DFT results

crystal & space group & system & method & result & expt. \\
\hline
Ce$_3$Ga$_3$Ge$_2$O$_{10}$S$_3$ & P$\bar{6}$2c, no. 190 & - & HSEsol & formation energy from the elements -2.35 eV atom⁻¹ & - \\
PrPt & Pnma, no. 62 & - & r2SCAN meta-GGA & cell length a 7.432 Å; cell length b 4.601 Å; c lattice constant 5.742 Å & - \\
RuIn$_3$ & P4$_2$/mnm, no. 136 & - & GGA-PBE & cell length a 7.085 Å; c lattice constant 7.361 Å & a = 6.995, c = 7.236 Å (powder X-ray diffraction) \\
Ba$_2$V$_2$Te$_2$O$_{11}$ & P2$_1$/m, no. 11 & - & r²SCANh & cell length a 7.516 Å; cell length b 7.666 Å; c lattice constant 9.617 Å; lattice parameter β 93.87 degrees & - \\
GdSi & Pnma & - & MACE-MPA-0 (a learned potential that was trained on PBE), at its own relaxed structure and not DFT's & formation energy from the elements -0.81 eV atom⁻¹ & - \\
Th3P4-type La$_3$S$_4$ & - & - & r²SCANh & shear modulus (isotropic average) 22.1 GPa; tensile modulus (isotropic) 60.9 GPa; isotropic transverse contraction ratio 0.379; C$_{11}$ 106 GPa; C$_{12}$ 72.5 GPa; C$_{13}$ 72.5 GPa & - \\
BaSn$_5$ & P6/mmm, no. 191 & - & rVV10 & volume 31.4 A^3/atom & - \\
Mg$_2$Si & Fm$\bar{3}$m, no. 225 & - & vdW-DF3-opt2 & cell length a 6.334 Å & a = 6.3 Å (C1) \\
Cs$_2$Sb & Pnma, no. 62 & - & HSE06+D3 & computed minimum direct band gap 1.16 eV & - \\
TiBr$_2$ & P$\bar{3}$m1, no. 164 & - & DFT-LDA & formation energy from the elements -1.13 eV atom⁻¹ & formation enthalpy = -402 kJ/mol (298 K) \\
GaSb & - & - & vdW-DF-cx & compression modulus 50 GPa & bulk modulus = 56.3 GPa (zincblende) \\
L21 Co$_2$FeSi & - & - & PBE+D3 & net magnetization 1.34 μ_B/atom & saturation moment per atom = 1.477 μB (L2_1, 10.2 K) \\
beta-PbO$_2$ & - & - & BLYP & computed energy gap 0.00 eV & optical gap = 1.7 eV (β) \\
Cs$_2$HfF$_6$ & P$\bar{3}$m1, no. 164 & - & vdW-DF-cx & cell length a 6.377 Å; c lattice constant 5.033 Å & a = 6.39, c = 5 Å (diffraction) \\
La4InSbS9 & P41212 & on the r2SCAN structure & r²SCAN0 & computed energy gap 4.15 eV & optical gap = 2.07 eV \\
Na3AlF6 & P21/c & - & PBE+D3 & formation energy from the elements -3.17 eV atom⁻¹ & formation enthalpy = -3309.5 kJ/mol (cryolite, 298 K) \\